Crystal	Space group	Case	Functional	Theoretical band gap [eV]	measured
SiO2	Cc	-	DFT (PBE)	5.76	SiO2 (amorphous, fused silica): band gap = 9.0 eV (298 K)
W-Nb compound W2Nb	P-3m1, #164	on the lattice of W2Mo	DFT (PBEsol)	0.00	-
cesium sodium chloride (CsNaCl2)	P4/mmm, #123	-	HSE06@PBE	5.02	-
half-Heusler LiMgP	-	-	GW (G₀W₀@PBE)	2.33	band gap = 2.3 eV (cubic MgAgAs type (C1b, half-Heusler), powder, 300 K, UV-Vis diffuse reflectance)
T2-MgAl2C2	P-3m1	-	GW (G₀W₀@LDA)	2.44	-
Ba2Mg4SbAs3	Cm, #8	-	DFT (PBEsol)	0.81	-
LiISe3	P63	-	PBE0	2.93	-
half-Heusler HfPtGe	-	+1% biaxial strain in the (110) plane	DFT (PBEsol)	1.01	-
beta-Li3Sb	-	at 4.5 GPa	PBE+D3(BJ)	0.81	Li3Sb (β, Fm-3m) at ambient pressure: band gap = 1.25 eV
ZnF2	P42/mnm	on the lattice of MgF2	DFT (PBEsol)	3.42	unstrained ZnF2 (P42/mnm): band gap = 7.0 eV
half-Heusler TiNiGe	F-43m	at 12 GPa	DFT (PBEsol)	0.70	-
InAlPAs	Pmm2	-	GW (G₀W₀@PBEsol)	1.58	-
L11 NiCu	R-3m	-	optB88-vdW	0.00	-
BaFCl	P4/nmm, #129	on the lattice of SrFCl	HSEsol	6.18	-
diamond cubic Si	Fd-3m	at 6 GPa	hybrid DFT (HSE06)	1.07	Si (Fd-3m) at ambient pressure: band gap = 1.11 eV (300 K)
lithium copper antimonide (Li2CuSb)	F-43m, #216	-2% uniaxial strain along [111]	GW (G₀W₀@PBE)	0.63	-
antifluorite Li2Se	-	-	GW (G₀W₀@PBE)	4.41	-
HgZn2SSe2	I-4m2, #119	-	HSE06@PBE	1.41	-
molybdenum zirconium nitride (Mo3ZrN4)	P-6m2, #187	-	DFT (r2SCAN)	0.00	-
zinc selenide (ZnSe)	-	-1.5% biaxial strain in the (001) plane	AM05	1.40	unstrained ZnSe (zincblende, F-43m): band gap = 2.7 eV (298 K)
rock-salt RbF	Fm-3m	-	DFT (LDA)	5.67	band gap = 10.3 eV (rock salt, mostly low-temperature values)
cobalt telluride (CoTe)	P6_3/mmc, #194	-	DFT (PBEsol)	0.00	-
scandium tantalum oxide (ScTaO4)	I-4m2, #119	on the lattice of YTaO4	DFT (PBEsol)	2.59	-
Ti2CGe MAX phase	P6_3/mmc, #194	+0.75% uniaxial strain along [0001]	RPBE	0.00	unstrained Ti2CGe (P63/mmc): band gap = 0 eV (a metal, no gap)
LiNCO	R3m	-	DFT (r2SCAN)	5.35	-
LiNO3	R-3c, #167	-	DFT (PBE)	3.06	-
molybdenum zirconium titanium nitride (Mo2ZrTiN4)	P4mm, #99	-	WC	0.00	-
potassium sodium hydride (K3NaH4)	Pm-3m, #221	-	DFT (LDA)	1.91	-
CuPt-ordered InAlP2	R3m	-	GW (G₀W₀@PBE)	1.99	Al0.5In0.5P (alloy, F-43m): smallest direct gap = 2.69 eV (film, 5 K)
TiSiC2	P-4m2, #115	-3% biaxial strain in the (110) plane, other dimensions held	hybrid DFT (HSE06)	0.94	-
B3 ZnO	-	+2.4% biaxial strain in the (001) plane, other dimensions held	GW (G₀W₀@LDA)	1.95	unstrained ZnO (zinc blende, F-43m): band gap = 3.27 eV
K4HI3	Pm-3m, #221	-	hybrid DFT (HSE06)	4.00	-